LiInO2 (I41/amd), -1.2% biaxial strain in the (001) plane by GGA-PBEsol -> min. optical phonon freq. at Γ (imag. as negative) 119.0 1/cm
GeSi₂O₆ (C2), biaxially strained by -4.5% in the (001) plane, cell otherwise fixed by GGA-PBEsol -> elastic strain energy 15.65 meV per atom, average in-plane stress (σxx + σyy)/2 (tensile > 0) -4.582 GPa
indium (In) (I4₁/amd) by GGA-PBE -> mean atomic volume 29.0 Å³ per atom [expt.: In (I4/mmm): volume 25.49 Å³/atom (diffraction)]
CaHfB4C4 (P4/m) by GGA-PBEsol -> crystallographic density Dx 5.535 g/cm^3, mean nearest-neighbour (NN) spacing 1.724 Å, cell parameter a 5.300 Å, length of lattice vector c 3.309 Å, average of the 16 shortest interatomic distances from the Hf site 2.595 Å
FeBi intermetallic (Cmcm) by rev-vdW-DF2 (remark: not the ground state) -> E_f 0.39 eV/atom
Mo₃SnS₄Se₄ (Pmm2) by PBE+D3(BJ) -> cell parameter a 3.244 Å, unit-cell parameter b 12.35 Å, length of lattice vector c 5.955 Å, crystallographic density Dx 5.919 g/cm^3, mean nearest-neighbour (NN) spacing 2.470 Å
TiTaCN (R3m), at 4 GPa by r²SCAN -> mean atomic volume 10.3 Å³ per atom
SnSO₅ (Pnma), lattice fixed to that of TiSO₅ by PBE0 -> calculated Eg 3.31 eV